{"formula": "ZrTi2Ga5", "sg": "P4/mbm", "xc": "r2SCAN+rVV10", "mean atomic volume [Å³ per atom]": 16}
{"formula": "Zr2VRe3", "sg": "P63/mmc, hexagonal", "case": "(0001) facet", "xc": "r²SCAN", "surface energy σ [J/m²]": 2.9}
{"formula": "TiV15O24", "sg": "P1, triclinic", "case": "(0 1 1) facet", "xc": "r2SCAN+U", "adsorption energy of atomic hydrogen on a surface anion [eV]": -0.07}
{"formula": "InGa2As3", "sg": "Cc, monoclinic", "case": "Ga-site Be", "xc": "the study of a defect (r2SCAN+rVV10, against HSE06's band edges)", "E_form (mid-gap Fermi level, growth conditions favoring the defect) [eV]": -0.03, "mid-gap defect formation energy minimised over sites and allowed chemical potentials [eV]": -0.03}
{"formula": "Ba2SrTeO6", "sg": "R-3, rhombohedral", "xc": "HSEsol", "calculated minimum vertical gap between the valence and conduction bands [eV]": 5.73, "calculated E_g^SOC [eV]": 5.55, "mass density [g/cm³]": 6.32, "energy relative to competing phases [meV/atom]": -42}
{"formula": "manganese(III) oxide", "sg": "Ibca, orthorhombic", "xc": "r²SCAN", "largest atom-resolved magnetic moment [Bohr magnetons]": 3.29, "J_s [T]": 0.00, "energetic preference for ferromagnetism over the lowest-lying alternative ordering [meV per magnetic atom]": -2.2, "observed": "Mn2O3 (Pbca): ordered moment = 4.2 μB (for Mn, 2 K, neutron powder diffraction)"}
{"formula": "alpha-aluminum fluoride", "xc": "r2SCAN+rVV10", "crystal elongation from the Wulff construction": 1.04, "flatness of the equilibrium crystal shape": 1, "dominant facet family's share of the equilibrium crystal shape (ECS) area [%]": 29, "⟨γ⟩_Wulff [J/m²]": 1.26, "formation energy at a particle size of 5 nm [eV per atom]": -3.805, "ECS sphericity": 0.962}
{"formula": "Ta7Nb", "sg": "I4/mmm, tetragonal", "case": "(1 1 2) facet", "xc": "r²SCAN", "surface energy σ [J/m²]": 2.7}
{"formula": "indium monotelluride", "sg": "P63/mmc, hexagonal", "xc": "HSE06+D3", "total magnetic moment per atom [Bohr magnetons per atom]": 0.0}
{"formula": "SrTi7Ta8C16", "sg": "P-1, triclinic", "xc": "PBEsol", "ΔH_f [eV per atom]": -0.6}
{"formula": "antiperovskite Yb3SnO", "xc": "r2SCAN+rVV10", "mass density [g/cm³]": 10.26, "energy relative to competing phases [meV/atom]": -70, "cohesive energy (E_coh) [eV per atom]": 4.44, "density of states at the Fermi level [per eV per atom]": 0.44}
{"formula": "TiNb2C", "sg": "C2/m, monoclinic", "case": "(0 0 1) facet", "xc": "RPBE", "remark": "on the Ti side of (001), with the saddle 2.89 eV below the gas", "dissociative adsorption barrier of gas-phase N2 (RPBE) [eV]": 0.00}